compound & symmetry & case & experiment & method & result \\
\hline
rhombohedral SnGe$_{13}$ & R3m & neutral hydrogen in an interstitial position, 42-atom cell & - & HSE06 & theoretical widest DOS gap near the Fermi level E$_{F}$ 0.304 eV; theoretical gap between the highest occupied and lowest unoccupied levels 0.000 eV \\
monoclinic CdHg$_{2}$Zn$_{2}$Se$_{5}$ & Cm & - & - & PBE0-1/3 & theoretical widest DOS gap near the Fermi level E$_{F}$ 2.006 eV; theoretical gap between the highest occupied and lowest unoccupied levels 2.006 eV \\
CaOBr & - & Se substituting for Br in a sheet, 1 in 8 & - & HSE06 & theoretical widest DOS gap near the Fermi level E$_{F}$ 1.952 eV; theoretical gap between the highest occupied and lowest unoccupied levels 1.269 eV; net spin magnetisation per cell 1 μ_B; largest on-site spin moment 0.706 μ_B \\
rhombohedral ordered Ga$_{0.25}$Al$_{0.75}$N & R3m & arsenic atom occupying a nitrogen lattice site (site 6 of 8), 4.17% As & Ga0.25Al0.75N (alloy, P63mc): band gap = 5.2 eV (film, doped, 295 K, photoluminescence) & mBJ & theoretical widest DOS gap near the Fermi level E$_{F}$ 3.053 eV; theoretical gap between the highest occupied and lowest unoccupied levels 3.053 eV \\